DFT results

Formula  Space group  Case  Method  V/N [Å^3/atom]  measured
HfNbN2  No. 187  -  DFT (PBE)  11.3  -
CuAu-I-type Ga2AsSb  -  -2.4% biaxial strain in the (001) plane  DFT-LDA  24.2  -
In2GaAlN4  No. 6  -1% uniaxial strain along [001]  GFN1-xTB (tight binding)  14.9  -
orthorhombic ZnGeN2  Pna21  -1.5% biaxial strain in the (001) plane  PET-OMAD-S (machine-learned potential)  11.1  unstrained ZnGeN2 (Pna21): volume = 11.40 Å³/atom (diffraction)
Sc3TiAl2O9  No. 123  -  SevenNet-l3i5 (machine-learned potential)  10.4  -
beta-NaS  P63/mmc  +1% biaxial strain in the (0001) plane  DFT (PBE)  23.3  unstrained NaS (R-3m): volume = 26.23 Å³/atom (diffraction)
Ge  -  -  GFN1-xTB (tight binding)  24.4  volume = 22.64 Å³/atom (298 K, diffraction)
MoAs2  I4/mmm  -  rev-vdW-DF2  16.6  MoAs2 (C2): volume = 16.77 Å³/atom (diffraction)